Calculated properties

[PET-OMat-S+D3(BJ) (machine-learned potential)] WSeTe in P6_3mc, -0.75% (0001) biaxial strain: cell volume per atom = 22 Å³ per atom
[PBE+D3(BJ)] 2H-WSSe: cell volume per atom = 19 Å³ per atom
[DFT (LDA)] Pt3Fe in P4/mmm, +0.8% axial strain in the [100] direction: cell volume per atom = 14 Å³ per atom; vs expt.: unstrained Pt3Fe (Pm-3m): volume = 14.42 Å³/atom (diffraction)
[SevenNet-l3i5 (machine-learned potential)] Ca2AgGe in P4/mmm: cell volume per atom = 25 Å³ per atom
[DFT-PBEsol] LiNbO3-type NiTiO3: cell volume per atom = 10 Å³ per atom; vs expt.: NiTiO3 (R-3): volume = 10.08 Å³/atom (diffraction)
[PET-MAD-S 1.6 (machine-learned potential)] Cu2HN in R3m: cell volume per atom = 9 Å³ per atom
[DFT-PBEsol] C in Fd-3m, +1% biaxial strain in the (001) plane: cell volume per atom = 6 Å³ per atom; vs expt.: unstrained C (Fd-3m): volume = 5.67 Å³/atom (diffraction)
[DFT-r2SCAN] In2GeSiO7 in C2/m, C2/m-type order, 100% pairs of dissimilar atoms: cell volume per atom = 12 Å³ per atom
[MACE-MPA-0 (machine-learned potential)] zinc-blende GaN, +1% axial strain in the [111] direction: cell volume per atom = 12 Å³ per atom; vs expt.: unstrained GaN (P63mc): volume = 11.52 Å³/atom (diffraction)
[DFT (LDA)] SnCuO2 in P4mm: cell volume per atom = 15 Å³ per atom
[TPSS] Ga5PAs4 in Cm: cell volume per atom = 23 Å³ per atom
[DFT-PBEsol] MnNbAs2 in P-3m1, -1% (0001) biaxial strain: cell volume per atom = 16 Å³ per atom
[DFT-PBE] HgIn2Te4 in I-4: cell volume per atom = 38 Å³ per atom; vs expt.: volume = 33.81 Å³/atom (diffraction)
[DFT-r2SCAN] CdCr2S4 thiospinel, -1% (001) biaxial strain: cell volume per atom = 19 Å³ per atom; vs expt.: unstrained CdCr2S4 (Fd-3m): volume = 19.05 Å³/atom (diffraction)
[MACE-MPA-0 (machine-learned potential)] TaGeC2 in P3m1, P3m1-type order, 12% pairs of dissimilar atoms: cell volume per atom = 13 Å³ per atom
[DFT-PBEsol] Ta3Nb3C2N in P3: cell volume per atom = 13 Å³ per atom